PBE+D3(BJ) run on ordered Hf₀.₂₅Zr₀.₇₅Se₂ (P3̄m1), ultrathin sheet, 1 ML finished: avg. NN distance rNN = 2.681 Å, vertical height h between the lowest and highest atoms = 3.178 Å, a = 7.515 Å
DFT-PBE run on beta-TaNO (P2₁/c), S_{N}, 1 out of 8 finished: calculated maximum bandgap in the neighbourhood of the Fermi energy = 1.701 eV, calculated HOMO-LUMO gap = 0.000 eV; vs measured: undoped TaNO (P21/c): band gap 2.4 eV (powder, diffuse reflectance)
DFT-PBEsol run on L10 PdPt finished: average volume per atom = 14.7 Å^3/atom
DFT-PBE run on gallium arsenide (GaAs) (P3̄m1), Si_{Ga}, 1 out of 18 finished: substitution energy E_sub = 0.32 eV
DFT-PBE run on Li3PSe2S2 (Fmm2) finished: mass per unit volume = 2.618 g/cm3, avg. NN distance rNN = 2.271 Å, a = 8.166 Å, unit-cell edge length b = 8.205 Å, cell parameter along the c axis = 10.37 Å, mean nearest-neighbor distance dNN(S) = 2.075 Å
PBE+D3 run on GaAl3N4 (P3m1), (11-20) surface, 6.3 Å film finished: calculated band gap Eg = 2.49 eV; vs measured: Al0.75Ga0.25N (alloy, wurtzite, P63mc): band gap 5.25 eV (film, 300 K, deep-UV photoluminescence)
PET-OMat-S (machine-learned potential) run on ordered CdS₀.₆Se₀.₂Te₀.₂ (R3m) finished: G_Hill = 16.08 GPa, E_Hill = 43.22 GPa, C11 = 70.58 GPa, C12 = 33.93 GPa, C13 = 31.47 GPa, C33 = 79.58 GPa
PBE+D4 run on ordered Cd₀.₅Hg₀.₅S₀.₅Te₀.₅ (P2), Bi_{Te} (next to 2 Cd and 2 Hg), 1 out of 6 (remark: doubtful) finished: total spin magnetic moment of the cell = 0.172 μ_B, maximum spin magnetic moment on a single atom = 0.066 μ_B
DFT-PBE run on (101) ThCr2Si2-type SrCo₂P₂ surface, 3.5 Å slab (remark: doubtful: it includes the strain energy of another functional's geometry) finished: surface energy σ = 1.18 J/m2
HSE06@PBE run on Mg3ZnO4 (P3m1), (11-20) surface, 4.9 Å film finished: calculated band gap Eg = 3.90 eV
r²SCAN+D3(BJ) run on TaWSSe₃ (P3m1) finished: near-Fermi-level density of states (DOS, window half-width ≈ 0.4 eV) = 0.335 states/eV per atom
PET-MAD-S 1.6 (machine-learned potential) run on MgZnTe2 (P3m1), (11-20) surface, 4.4 Å film finished: surface energy σ = 0.28 J/m2
PBE+D3(BJ) run on (100) tetragonal germanium dioxide surface, 4.5 Å slab finished: valence band maximum below the vacuum level = 8.57 eV
DFT (LDA) run on Cd₂HgTe₃ (I4̄m2), V_{Cd}×, 30-atom supercell finished: calculated maximum bandgap in the neighbourhood of the Fermi energy = 0.277 eV, calculated HOMO-LUMO gap = 0.000 eV
AM05 run on Cd2HfSnO6 (R3) finished: hole effective mass mh* harmonically averaged over directions = 2.409 m_e
MACE-MPA-0 (machine-learned potential) run on ScInO3 (R3c) (remark: without LO-TO splitting) finished: highest phonon wavenumber at q = 0 (without LO–TO splitting) = 606 1/cm
DFT (LDA) run on TaMo₃Se₈ (Cm), ultrathin sheet, 1 ML (remark: doubtful: it includes the strain energy of another functional's geometry) finished: heat of formation = -0.69 eV/atom
DFT-PBEsol run on Ge₃SSeTe (P3m1) finished: a = 3.952 Å, cell parameter along the c axis = 9.862 Å
SevenNet-0 (machine-learned potential) run on (100) KAg₂AsO₄ surface (I4̄2m), 14.7 Å slab finished: surface energy σ = 0.25 J/m2
LAK run on AgCuAu₂Sn₂ (Cmcm) finished: calculated band gap Eg = 0.00 eV
SevenNet-l3i5 (machine-learned potential) run on ordered GaAl₀.₅In₀.₅O₃ (R3) finished: heat of formation = -2.02 eV/atom
RPBE run on hafnium diselenide (HfSe₂) (P2₁/c), (001) slab, 6.6 Å slab finished: valence band maximum below the vacuum level = 6.01 eV
DFT (LDA) run on germanium nitride (Ge₃N₄), (0001) thin film, t ≈ 8 Å, outermost N atoms replaced with As finished: valence band maximum below the vacuum level = 5.77 eV
DFT-PBEsol run on PtSSe, sheet (remark: doubtful) finished: valence band maximum below the vacuum level = 5.56 eV
DFT-r2SCAN run on copper chromium disulfide (CuCrS₂) (R3m), (112̄0) slab, 5.2 Å slab finished: maximum spin magnetic moment on a single atom = 3.023 μ_B
DFT (LDA) run on Sn3MoO8 (Immm) finished: near-Fermi-level density of states (DOS, window half-width ≈ 0.4 eV) = 0.296 states/eV per atom
r²SCAN+rVV10 run on LiNiOS (P3m1), (11-20) surface, 4.5 Å film finished: work function Φ = 5.21 eV
DFT-r2SCAN run on In₄Ga₃P₆As (Cm), Ge_{P} (site 5 of 6), 1 out of 12 finished: a = 17.85 Å, unit-cell edge length b = 4.067 Å, cell parameter along the c axis = 9.954 Å, average nearest-neighbor distance at the 4-coordinate dopant site = 2.521 Å, relative change in volume per atom = 0.865 %
DFT-PBE run on (101̄0) Cu₂Al₃ surface (P3̄m1), 7.2 Å slab finished: surface energy σ = 1.38 J/m2
DFT-PBEsol run on Na₃SbO₃ (I4̄3m), V_{Na}×, supercell size: 28 atoms, reference: pure elements finished: defect formation enthalpy ΔHf = 3.21 eV
PBE+D3(BJ) run on HgAl₂Se₄ (I4₁/amd), Hg_{Al}×, 28-atom supercell finished: calculated HOMO-LUMO gap = 0.000 eV
DFT-r2SCAN run on D023 hafnium trialuminide (I4/mmm), Sc_{Hf}, 1 out of 10 finished: a = 3.979 Å, cell parameter along the c axis = 17.07 Å, average nearest-neighbor distance at the 12-coordinate dopant site = 2.887 Å, relative change in volume per atom = 0.239 %